Simulation summary

Compound  Symmetry  Case  Theory  Remark  Result  observed
orthorhombic PtNi3  Cmmm  -  GGA-PBE  -  density of states within about 0.2 eV of the Fermi level 1.579 states/eV per atom; mean Fermi velocity 2.420 10⁵ m/s; spin polarisation near the Fermi level -71.54 %; largest spin moment on one atom 0.821 μB  -
Ge2ZrTiO6  I4mm  -  GGA-PBEsol  -  energy of formation -2.30 eV per atom  -
CePt2Si2  P4/nmm  -  SCAN  doubtful: it includes the strain energy of another functional's geometry  energy of formation -1.31 eV per atom  -
cubic Li3Bi  Fm-3m  -  GGA-PBE  -  hole mass (harmonic mean over directions) 0.218 m_e  -
delta′-NbN  P63/mmc  +1.6% axial strain in the [0001] direction  GGA-PBE  without LO-TO splitting  top optical phonon 618 cm⁻¹  -
orthorhombic CsCu2Br3  Cmcm  +0.5% axial strain in the [010] direction  GGA-PBEsol  -  calculated band gap 1.45 eV  unstrained CsCu2Br3 (Cmcm): optical gap = 3.89 eV (powder, photoluminescence excitation peak at room temperature)
monoclinic HfWO5  Pm  -  GGA-PBE  -  energy of formation -2.60 eV per atom  -
rhombohedral Hg2PI  R3m  +1.2% axial strain in the [11-20] direction  PBE+D3(BJ)  -  lattice constant a 4.362 Å; lattice constant c 22.98 Å; density 7.287 g/cm³; mean distance to the nearest neighbour 2.611 Å; shortest distance from Hg to its first shell of neighbours 2.443 Å; longest distance from Hg to its first shell of neighbours 2.542 Å  -
tetragonal HfSe2  P42/nmc  -  GGA-PBEsol  doubtful: the gap is so narrow that the bands may be crossed or inverted  calculated band gap 0.11 eV  HfSe2 (phase not stated): band gap = 1.13 eV (indirect, bulk)
monoclinic TaMoPt4Si6  Pm  -  GGA-PBE  -  shortest distance from Ta to its first shell of neighbours 2.583 Å; longest distance from Ta to its first shell of neighbours 2.971 Å  -
O3-type NaCrO2  -  -  GGA-PBEsol  -  largest spin moment on one atom 3.045 μB  -
rhombohedral Sb  R-3m  under biaxial strain of -2.25% in the (10-10) plane, other dimensions fixed  DFT-LDA  doubtful: the k-mesh, or the interpolation on it, may be too coarse  density of states within about 0.2 eV of the Fermi level 0.102 states/eV per atom  -
lonsdaleite Ge  -  strained +3.6% in shear between [11-20] and [0001]  GGA-PBEsol  -  energy relative to the unstrained cell 3.403 meV/atom; shear stress 1.314 GPa  -
monoclinic TaNbP2  Pc  under biaxial strain of +2% in the (001) plane, other dimensions fixed  PET-OMat-S+D3(BJ) (machine-learned potential)  -  energy relative to the unstrained cell 19.60 meV/atom; mean in-plane stress, positive in tension 9.633 GPa  -
monoclinic LaAgSTe  P21/c  (010) biaxial strain, ε = +0.8%  MACE-MPA-0 (machine-learned potential)  -  volume 26.0 Å³ per atom  -
2H-AuAlO2  -  -  AM05  doubtful: it includes the strain energy of another functional's geometry  energy relative to the R-3m structure 0.21 meV/atom  -
InAlO3  R3m  -  vdW-DF2  -  lowest optical phonon at the zone centre (negative if imaginary) 170.9 cm⁻¹  -
Cd6S3Se2Te  P3m1  -0.75% biaxial strain in the (0001) plane  GGA-PBE  -  volume 28.4 Å³ per atom  -
B1 ScS  -  (001) biaxial strain, ε = +1%  MACE-MPA-0 (machine-learned potential)  without LO-TO splitting  top optical phonon 288 cm⁻¹  -
CdCl2  P63mc  on the lattice of CdBr2  PBE+D3(BJ)  -  mean distance to the nearest neighbour 2.692 Å; mean distance from the Cl site to its 3 nearest neighbours 2.692 Å  -
Zr4In2BO  P-3m1  at 4 GPa  GGA-PBEsol  -  change in volume -3.154 %  -
rhombohedral Sc3In2N5  R-3m  under biaxial strain of +2.4% in the (0001) plane, other dimensions fixed  PET-OMAD-S (machine-learned potential)  -  energy relative to the unstrained cell 18.87 meV/atom; mean in-plane stress, positive in tension 10.26 GPa  -
BC2As  Pmm2  +2% biaxial strain in the (100) plane  DFT-LDA  -  density of states within about 0.2 eV of the Fermi level 0.032 states/eV per atom; energy relative to the unstrained cell 14.04 meV/atom; mean in-plane stress, positive in tension 12.24 GPa  -
orthorhombic CoPd2Ni3  Amm2  (001) biaxial strain, ε = -1.2%  vdW-DF-cx  -  net moment 0.74 μB per atom  -
K3NaTe2O6  P-3  -  r2SCAN meta-GGA  -  volume 18.3 Å³ per atom  -
delafossite AgInO2  R-3m  -  HSE06@PBE  -  calculated band gap 1.54 eV  band gap = 2.05 eV (3-layer polytype, powder, diffuse reflectance)
CdZn2S3  R3  +1% biaxial strain in the (0001) plane  HSE06@PBE  -  calculated smallest direct gap 2.593 eV  -
Sb2TlP3  P-6m2  -  GGA-PBEsol  -  density 5.495 g/cm³; mean distance to the nearest neighbour 2.553 Å; lattice constant a 4.682 Å; lattice constant c 8.608 Å; mean distance from the Tl site to its 5 nearest neighbours 2.900 Å  -
wurtzite ZnSe  P63mc  (0001) biaxial strain, ε = +2%  HSE06@PBE  -  calculated smallest direct gap 2.008 eV  unstrained ZnSe (wurtzite, P63mc): band gap = 2.8 eV (0 K, direct)
Bi2Te3  R-3m  at 4.5 GPa  DFT-LDA  -  bulk modulus 67 GPa  Bi2Te3 (R-3m) at ambient pressure: bulk modulus = 37.4 GPa (at room temperature)
rhombohedral ZrHfO4  R-3m  -  GGA-PBEsol  -  lowest optical phonon at the zone centre (negative if imaginary) 107.0 cm⁻¹; mean electronic relative permittivity 5.585; long-wavelength refractive index (mean over directions) 2.363; birefringence (extraordinary less ordinary index) 0.002  -
Fe4P  Pm-3m  -  PW91  -  net moment 1.55 μB per atom  -